DFT results

When Ti$_2$Si$_3$C$_5$ in P3m1 is calculated with MACE-MPA-0 (machine-learned potential), the cell volume per atom is 11.6 Å³/atom.
We ran DFT-PBE on Co$_6$Lu$_3$Si$_2$ in Im$\bar{3}$m and found that its cell volume per atom is 14.5 Å³/atom.
When Al$_3$BN$_4$ in Pm (at 8 GPa) is calculated with DFT-PBE, the cell volume per atom is 9.1 Å³/atom.
We ran revPBE on MgY in P-6m2 and found that its cell volume per atom is 29.4 Å³/atom. When MgY (Pm-3m) is measured, the volume is 27.65 Å³/atom (diffraction).
We ran vdW-DF2 on InAg$_4$Mg$_3$ in R$\bar{3}$m (-0.5% equibiaxial strain in (0001)) and found that its cell volume per atom is 20.4 Å³/atom.
We ran PET-OMAD-S (machine-learned potential) on MoBaSe$_4$ in I4$_1$/a and found that its cell volume per atom is 30.4 Å³/atom.
When YInAlN3 in Imm2 (at 4 GPa) is calculated with PET-OMAD-S (machine-learned potential), the cell volume per atom is 11.5 Å³/atom.
We ran CHGNet 0.3.0 (machine-learned potential) on WLa$_2$O$_6$ in I$\bar{4}$2m and found that its cell volume per atom is 17.0 Å³/atom. Experiment gives WLa2O6 (Pmn21) a volume of 15.04 Å³/atom (298 K, diffraction).
When LiNi in Pm-3m is calculated with LAK, the cell volume per atom is 11.5 Å³/atom.
We ran DFT-PBEsol on rock-salt PbTe in Fm$\bar{3}$m and found that its cell volume per atom is 33.4 Å³/atom. In the lab, it shows a volume of 33.90 Å³/atom (diffraction).
We ran DFT (LDA) on Ga4As3Sb in R3m (-0.8% biaxial strain in the (0001) plane) and found that its cell volume per atom is 23.6 Å³/atom.
When Si$_2$GeSn in P3m1 (uniaxial strain ε = +0.8% along [11$\bar{2}$0]) is calculated with GFN1-xTB (tight binding), the cell volume per atom is 25.0 Å³/atom.